- VTaNbC3 [P3m1]: DFT-PBEsol atomic volume 10.3 A^3/atom
- intermetallic CoFe [Pm-3m], +1% [111] uniaxial strain: DFT (LDA) atomic volume 10.7 A^3/atom; vs lab value: unstrained CoFe (Pm-3m): volume = 11.66 Å³/atom (diffraction)
- Nb2WMoO8 [Cmm2]: TPSS (remark: doubtful: it includes the strain energy of another functional's geometry) ΔH$_f$ -2.14 eV/atom
- intermetallic Ag$_3$Co$_3$Sn$_2$ [R-3m]: DFT-PBE magnetization M 0.41 μB per atom
- ordered Rb$_{0.5}$K$_{0.5}$LaTe$_2$ [C2/m], +1% [001] uniaxial strain: DFT-PBE maximum first-shell bond length around potassium 3.661 Å, average lateral strain -0.281 %
- scandium copper indium oxide ScCu$_2$InO$_4$ [P-3m1]: DFT-PBE atomic volume 13.6 A^3/atom
- yttrium scandium gallium nitride YSc$_4$GaN$_6$ [Cmmm], (010) in-plane biaxial strain of +0.8%: DFT-r2SCAN atomic volume 11.9 A^3/atom
- antifluorite Na$_2$Se: WC atomic volume 26.2 A^3/atom; vs lab value: volume = 26.31 Å³/atom (diffraction)
- yttrium lutetium scandium oxide Y$_2$LuScO$_6$ [P3m1]: DFT-PBE ΔH$_f$ -3.51 eV/atom
- TiCuNiAl [P4mm]: PET-OMat-S (machine-learned potential) Voigt–Reuss–Hill shear modulus 30.49 GPa, VRH Young's modulus 85.02 GPa, elastic constant C$_{11}$ 137.0 GPa, elastic constant C$_{12}$ 134.4 GPa, elastic constant C$_{13}$ 126.0 GPa, elastic constant C$_{33}$ 164.6 GPa
- sodium calcium iodide NaCaI$_3$ [Pnma]: PET-OMAD-S (machine-learned potential) bulk modulus K 9 GPa
- intermetallic EuAg$_3$ [Fm-3m]: PET-OMat-S (machine-learned potential) ΔH$_f$ -0.17 eV/atom
- Ba$_2$Na$_2$CS [P-6m2]: DFT-r2SCAN mass density 4.000 g/cm^3, average distance from each atom to its closest neighbor 2.814 Å, lattice parameter a 4.553 Å, c 8.434 Å, mean distance between the sodium site and the 3 closest atoms 2.629 Å
- ScTaO4 [Cmc21], at 12 GPa: DFT-PBEsol lattice parameter a 3.692 Å, cell length b 14.77 Å, c 5.031 Å, mass density 7.020 g/cm^3, average distance from each atom to its closest neighbor 1.925 Å, shortest O–neighbor distance in the first coordination shell 1.842 Å
- TaSiGe$_2$ [P3m1]: PET-OMat-S (machine-learned potential) ΔH$_f$ 0.57 eV/atom
- SiMo [Pm-3m]: PET-OMat-S (machine-learned potential) speed of sound (longitudinal, polycrystalline) 6.133 km s⁻¹, polycrystalline shear wave velocity 2.874 km s⁻¹, Debye temperature from elastic constants 398.6 K
- ordered Sn$_{0.4375}$Si$_{0.5625}$ [R3m]: DFT-PBEsol ΔH$_f$ 0.15 eV/atom
- half-Heusler YNiBi [F-43m], (001) in-plane biaxial strain of +3%: DFT-PBEsol minimum optical phonon frequency ω$_{min}$ at the Γ point (imaginary modes negative) 131.1 cm⁻¹
- K2PtF4 [Fmmm]: PET-OMat-S (machine-learned potential) bulk modulus K 39 GPa
- intermetallic PtNiCu [P3m1]: DFT-PBE magnetization M 0.20 μB per atom
- ordered MgS$_{0.5}$Se$_{0.5}$ [P-4m2], +1% [110] uniaxial strain: vdW-DF2 atomic volume 26.3 A^3/atom
- ordered Si$_{0.125}$Ge$_{0.875}$ [Pmm2]: DFT-PBEsol mass density 4.968 g/cm^3, average distance from each atom to its closest neighbor 2.428 Å, lattice parameter a 3.989 Å, cell length b 7.978 Å, c 5.635 Å, mean distance between the silicon site and the 4 closest atoms 2.410 Å
- diaboleite (H$_4$Pb$_2$CuO$_4$Cl$_2$), (001) in-plane biaxial strain of +2%, no out-of-plane cell relaxation: DFT-PBEsol magnetization M 0.08 μB per atom
- Ta$_6$C$_2$N [P312], (0001) in-plane biaxial strain of +0.75%: DFT-PBE lattice parameter a 5.420 Å, c 4.915 Å, mass density 14.92 g/cm^3, average distance from each atom to its closest neighbor 2.183 Å, shortest Ta–neighbor distance in the first coordination shell 2.181 Å, maximum first-shell bond length around tantalum 2.193 Å